We ran MS2 on a nanosheet of WS2 and found that its electron affinity χ is 3.8 eV. We ran DFT (PBEsol) on α-Li3N ((0001) biaxial strain, ε∥ = +2%, ε⊥ = 0) and found that its calculated bandgap is 1.0 eV. As measured, unstrained Li3N (hexagonal alpha-Li3N, P6/mmm) has a band gap of 2.18 eV (single crystal, optical measurement). When monoclinic SnSi3 (space group C2/m) is calculated with GFN1-xTB (tight binding), the mean atomic volume is 24 Å3/atom. We ran DFT (PBEsol) on orthorhombic Co4HfZrNi4 (space group Cmmm) and found that its calculated density is 9.531 g/cm³, its average nearest-neighbour interatomic distance is 2.382 Å, its unit-cell edge length a is 4.839 Å, its b-axis length is 11.00 Å, its c is 4.845 Å and its mean distance between the nickel site and the 5 closest atoms is 2.337 Å. When rhombohedral Cd4MnSe5 (space group R3m) is calculated with DFT (PBEsol), the total magnetic moment per atom is 0.5 Bohr magnetons per atom. When monoclinic AlPO4 (space group P21) ((010) biaxial strain, ε∥ = +3%, ε⊥ = 0) is calculated with DFT (LDA), the strain energy is 4.117 meV/atom and the average in-plane stress (σxx + σyy)/2 (tensile > 0) is 1.486 GPa. We ran PET-MAD-S 1.6 (machine-learned potential) on rock-salt VC (space group Fm-3m) and found that its heat of formation is -0.6 eV atom⁻¹. Measurements on VC (Fm-3m) find a formation enthalpy of -101 kJ/mol, or -0.523 eV/atom (298 K). When tetragonal NaLaSn2O6 (space group P4/mmm) is calculated with MACE-MPA-0 (machine-learned potential), the mean atomic volume is 14 Å3/atom. We ran PBE+U on monoclinic KCo3F7 (space group C2/c) and found that its maximum local spin moment is 2.810 Bohr magnetons. When tetragonal HfSe2 (space group P42/nmc) (external pressure of 1.5 GPa) is calculated with hybrid DFT (HSE06), the calculated lowest direct bandgap is 0.898 eV. When HfSe2 (1T, P-3m1) at ambient pressure is measured, the smallest direct gap is 2.02 eV (reflectivity). We ran DFT (PBEsol) on LiCaCrF6 (space group P-31c) (+4.5% shear strain between [1-100] and [0001]) (remark: doubtful) and found that its me* is 6.48 m_0. We ran PET-OMat-S (machine-learned potential) on orthorhombic PbMgSSe (space group Pmm2) and found that its heat of formation is -0.8 eV atom⁻¹. When trigonal MgCd2GeO4 (space group P3m1) is calculated with DFT (PBE), the heat of formation is -1.3 eV atom⁻¹. We ran PET-OMat-S (machine-learned potential) on zinc-blende InP (space group F-43m) (+1% (001) biaxial strain) and found that its mean atomic volume is 27 Å3/atom. In experiments on unstrained InP (F-43m), the volume is 25.03 Å³/atom (diffraction). We ran PET-OMat-S (machine-learned potential) on tetragonal Ni2HgSi (space group P4/mmm) (external pressure of 8 GPa) and found that its lowest zone-center optical phonon frequency (negative if imaginary) is 77.54 cm-1. When trigonal AgInSe2 (space group P3m1) is calculated with revPBE, the near-Fermi-level density of states (DOS, window half-width ≈ 0.2 eV) is 0.176 states/eV per atom. When trigonal MgCd2S3 (space group P3m1) is calculated with SevenNet-l3i5 (machine-learned potential), the shear modulus (VRH average) is 15.83 GPa, the isotropic Young's modulus in the Voigt–Reuss–Hill (VRH) scheme is 43.13 GPa, the C11 is 78.15 GPa, the C12 is 41.91 GPa, the C13 is 36.62 GPa and the C33 is 82.39 GPa. We ran PBE+D3(BJ) on monoclinic TiPtS2Se2 (space group P2/m) and found that its heat of formation is -0.8 eV atom⁻¹. We ran DFT (PBEsol) on cubic MgCaAl4O8 (space group F-43m) (remark: without LO-TO splitting) and found that its maximum zone-center phonon frequency (no LO-TO splitting) is 803 cm-1. We ran DFT (PBE) on Hg2ZnS2Se (space group P3m1) (remark: doubtful) and found that its mean atomic volume is 26 Å3/atom. When rhombohedral CuFeHf2O6 (space group R3) is calculated with DFT (PBE), the mean atomic volume is 12 Å3/atom. When a nanosheet of ZnTeMoO6 is calculated with PBE0@PBE, the calculated bandgap is 5.2 eV. When trigonal Zr3Ta3C4 (space group P3m1) is calculated with PET-OMat-S (machine-learned potential) (remark: without LO-TO splitting), the maximum zone-center phonon frequency (no LO-TO splitting) is 620 cm-1. We ran DFT (PBE) on HfSi2N4 (space group R3m) (-1% biaxial strain in the (11-20) plane) and found that its me* is 0.53 m_0.